PET-OMat-S (machine-learned potential) gives marcasite-type ruthenium diantimonide an enthalpy of formation of -0.22 eV atom⁻¹. Measurements on it find a formation enthalpy of -50.39 kJ/mol (powder, high-temperature direct synthesis calorimetry).
PET-OMat-S (machine-learned potential) gives MgZnCd4Te6 in Cm an enthalpy of formation of -0.53 eV atom⁻¹.
revTPSS gives tetragonal PdPtS2 in I4_122, #98 an enthalpy of formation of -0.24 eV atom⁻¹.
DFT-PBE gives tetragonal Ga2Sc2P3N in I4/mmm, #139 an enthalpy of formation of -0.66 eV atom⁻¹.
SevenNet-l3i5 (machine-learned potential) predicts that tetragonal Mg4ZnO5 in I4/m, #87 has an enthalpy of formation of -2.43 eV atom⁻¹.
PBEsol+D3 gives monoclinic Al4In2As5P in Cm, #8 (remark: doubtful: it includes the strain energy of another functional's geometry) an enthalpy of formation of -0.37 eV atom⁻¹.
SevenNet-0 (machine-learned potential) gives Sn2SSe in Amm2 (remark: doubtful: it includes the strain energy of another functional's geometry) an enthalpy of formation of -0.43 eV atom⁻¹.
DFT-PBE predicts that BiVN2F2 in Cmmm has an enthalpy of formation of -0.81 eV atom⁻¹.
DFT-PBE gives orthorhombic Zr3CN2 in Immm, #71 an enthalpy of formation of -1.53 eV atom⁻¹.
DFT-PBEsol gives orthorhombic W2MoS6O3 in Cmmm, #65 an enthalpy of formation of -0.75 eV atom⁻¹.
PET-OMat-S (machine-learned potential) predicts that orthorhombic CoPt2Ni2 in Imm2, #44 has an enthalpy of formation of -0.04 eV atom⁻¹.
optB88-vdW gives HfZrBr3Cl5 in P1 an enthalpy of formation of -2.00 eV atom⁻¹.
DFT-PBEsol predicts that orthorhombic zirconium diarsenide in Pnma, #62 has an enthalpy of formation of -0.92 eV atom⁻¹.
DFT (r2SCAN) gives monoclinic HfZrCo2Ni2Si4 in C2/m, #12 an enthalpy of formation of -0.75 eV atom⁻¹.
PBE+D3 predicts that orthorhombic SnGe2 in Imm2, #44 has an enthalpy of formation of 0.05 eV atom⁻¹.
DFT-PBE predicts that tetragonal strontium titanium trioxide in I4/mcm, #140 (remark: doubtful: it includes the strain energy of another functional's geometry) has an enthalpy of formation of -3.11 eV atom⁻¹. Measurements on SrTiO3 (Pm-3m) find a formation enthalpy of -398.9 kcal/mol.
DFT (LDA) predicts that TiSSe in P3m1 has an enthalpy of formation of -1.37 eV atom⁻¹.
DFT (r2SCAN) predicts that orthorhombic IrAgSi2 in Pmn2_1, #31 has an enthalpy of formation of -0.10 eV atom⁻¹.
DFT-PBEsol gives cubic double perovskite barium zinc tungstate an enthalpy of formation of -2.57 eV atom⁻¹.
PBE+D4 gives hexagonal Al4B4N4AsP3 in P-6m2, #187 (remark: doubtful: it includes the strain energy of another functional's geometry) an enthalpy of formation of -0.44 eV atom⁻¹.
rSCAN predicts that WZ aluminium arsenide has an enthalpy of formation of -0.64 eV atom⁻¹. As measured, AlAs (F-43m) has a formation enthalpy of -120 kJ/mol, or -0.61 eV/atom (298 K, thermochemical tables).
DFT-PBE gives monoclinic Si4GeCSn2 in Cm, #8 (remark: doubtful: it includes the strain energy of another functional's geometry) an enthalpy of formation of 0.29 eV atom⁻¹.
MACE-MPA-0 (machine-learned potential) predicts that orthorhombic NiRu3GeSi in Pmn2_1, #31 has an enthalpy of formation of -0.28 eV atom⁻¹.
WC predicts that orthorhombic W2CrMoO12 in Pmm2, #25 has an enthalpy of formation of -2.00 eV atom⁻¹.
DFT-PBEsol predicts that orthorhombic PdCu7 in Pmmm, #47 (remark: doubtful: it includes the strain energy of another functional's geometry) has an enthalpy of formation of -0.03 eV atom⁻¹.
revTPSS gives TiVO4 in Pmn21 (remark: doubtful: it includes the strain energy of another functional's geometry) an enthalpy of formation of -2.56 eV atom⁻¹.
DFT-PBE predicts that monoclinic In2HfSiO7 in Cm, #8 (remark: doubtful: it includes the strain energy of another functional's geometry) has an enthalpy of formation of -2.31 eV atom⁻¹.
PET-OMAD-S (machine-learned potential) predicts that HfTiSi4 in Amm2 has an enthalpy of formation of -0.66 eV atom⁻¹.
DFT (LDA) gives a sheet of Mo2Se3S an enthalpy of formation of -0.79 eV atom⁻¹.
optB86b-vdW gives romarchite (tin(II) oxide) (remark: doubtful: it includes the strain energy of another functional's geometry) an enthalpy of formation of -1.47 eV atom⁻¹. Experiment gives it a formation enthalpy of -68.4 kcal/mol (single crystal, 298 K).
DFT-PBEsol predicts that Ga2AlSb3 in Imm2 has an enthalpy of formation of -0.13 eV atom⁻¹.
DFT-PBE gives β-trisilicon tetranitride in P6_3/m, #176 (remark: doubtful) an enthalpy of formation of -1.10 eV atom⁻¹. In experiments on it, the formation enthalpy is -1.226 eV/atom (powder, 298.15 K, fluorine combustion calorimetry).